DFT results

r2SCAN meta-GGA gives cubic Au3 Gd4 Ir1 [Im-3m] a magnetic moment per atom of 0.00 μ_B/atom. r2SCAN meta-GGA gives C15 HfFe2 [Fd-3m] a magnetic moment per atom of 1.23 μ_B/atom. Measurements on it find a saturation moment per atom of 1.12 μB (4.2 K, saturation magnetization).